We ran r²SCAN on low kalsilite (AlKSiO4) and found that its calculated energy gap is 5.22 eV.

Measurements on FeN (F-43m) find a volume of 9.99 Å³/atom (diffraction). When iron mononitride (FeN) (F-43m) is calculated with r²SCAN, the V/N is 10.9 Å^3/atom.

When the In2Ir2B (100) surface (Immm) is calculated with RPBE, the energy of hydrogen adsorption with the revised Perdew–Burke–Ernzerhof (RPBE) functional is 0.02 eV, the energy of sulfur adsorption with the revised Perdew–Burke–Ernzerhof (RPBE) functional is -0.81 eV and the RPBE adsorption energy difference E_ads(H) − E_ads(S) is 0.83 eV.

When Ac3Mg3Ni2Ag (P-62m) is calculated with r²SCAN, the net spin moment is 0.00 μB/atom.

We ran r²SCAN on Sn6Ni6Ta5 (P31m) and found that its calculated energy gap is 0.00 eV.

When ⅔ F + ⅓ H on Si(111) is calculated with GGA-PBEsol (remark: counted from the hydrogen-terminated face), the Δ(surface stress) is -0.193 N/m.

We ran r2SCAN+D4 on WOS2 (C222_1) and found that its crystallographic density D_x is 4.84 g cm⁻³ and its formation energy ΔE_cp relative to the most competing phases is 317 meV per atom.

We ran r²SCAN on PaNdN2Se (P2/m) and found that its crystallographic density D_x is 8.42 g cm⁻³ and its formation energy ΔE_cp relative to the most competing phases is -43 meV per atom.

When the Mo2NbHf2C4 (31-2) surface (C2/m) is calculated with RPBE, the energy of hydrogen adsorption with the revised Perdew–Burke–Ernzerhof (RPBE) functional is -0.59 eV, the energy of nitrogen adsorption with the revised Perdew–Burke–Ernzerhof (RPBE) functional is -0.99 eV and the RPBE adsorption energy difference E_ads(H) − E_ads(N) is 0.39 eV.

We ran r²SCAN on TbSc2Ni3Sb3 (Imm2) (remark: 4f levels left out) and found that its calculated smallest direct gap is 0.78 eV.

When NaRa3SbO6 (Cmcm) is calculated with r²SCAN, the crystallographic density D_x is 7.49 g cm⁻³, the formation energy ΔE_cp relative to the most competing phases is 85 meV per atom and the atomization energy per atom is 4.59 eV/atom.

When InAs doped to 10^19.38 cm⁻³ with zinc, grown at 900 °C in 10^−1 bar of hydrogen with the anion chemical potential a fraction 0.58 of the way from the anion-poor to the anion-rich limit, and subsequently annealed at 450 °C is calculated with HSE (33% exact exchange) defect energies in mass action, the log10 of the p-type carrier density in 1/cm³ is 19.32, the log₁₀ of the concentration of compensating charges in cm⁻³ is 18.23, the log10 dopant solubility [cm^-3] is 20.48 and the supersaturation of the dopant is -0.232 eV.

Experiment gives NbS2 (P63/mmc) a band gap of 0 eV (a metal, no gap). When 1T-niobium(IV) sulfide is calculated with GGA-PBE, the calculated energy gap is 0.00 eV.

Experimentally, LiYF4 (I41/a) has a density of 3.99 g/cm³ (scheelite, 300 K). We ran r2SCAN+rVV10 on lithium yttrium fluoride (LiYF4) (I4_1/a) and found that its crystallographic density D_x is 4.05 g cm⁻³, its formation energy ΔE_cp relative to the most competing phases is 1 meV per atom and its atomization energy per atom is 5.68 eV/atom.

When a H interstitial (H_{i}) in WCa6H12 (R-3) is calculated with the study of a defect (r2SCAN+rVV10, against HSE06's band edges), the defect formation energy E_f (E_F at midgap, most favorable chemical potentials) is -0.49 eV.

When magnesium polonide (MgPo) (F-43m) is calculated with r2SCAN+rVV10, the V/N is 36.4 Å^3/atom.

We ran HSE06 with charge correction, and PBE+U band edges corrected to HSE06 on an impurity atom of magnesium in the Al30In6N36 lattice and found that its E_em is 2.85 eV.

We ran r2SCAN+rVV10 on CdBi2S4 (C2/m) and found that its net spin moment is 0.00 μB/atom.

We ran r²SCAN on YCaSi4N7 (P6_3) and found that its ΔE_f is -1.44 eV/atom.

We ran r²SCAN on InBS3 (Cc) and found that its ΔE_f is -0.55 eV/atom.

When barium yttrium tantalate (Ba2YTaO6) (Fm-3m) (ion: Cu, by: interstitial, directions: 1) is calculated with r2SCAN (on a learned potential's structures, which DFT didn't relax again where its forces were small, with any size correction from that potential's own relaxations), the activation energy for interstitial copper hopping is 1.36 eV.

When 3-fold coordinated V_O with a neighboring Sc atom in HfO2 for Δμ(O) = −3 eV is calculated with r2SCAN (Freysoldt) (remark: Fermi level 2 eV below the conduction edge), the ΔE_form is 2.12 eV.

When the CsCl-type PdLi (310) surface (Pm-3m) is calculated with r2SCAN+rVV10, the vacuum work function is 3.67 eV.

When zinc monoselenide (ZnSe) (P4/nmm) is calculated with a fit to the RPA's screening (on r2SCAN's bands), the reciprocal screening length is 1.24 Å⁻¹.